## AsSb (C2/m)
PBEsol+D3(BJ) results
calculated energy band gap: 0.00 eV
experimental value: AsSb (R3m): band gap = 0 eV (metallic, no gap)

## copper germanide (Cu₄Ge) (P4/nbm)
HSEsol results
mean atomic volume: 13.3 Å3/atom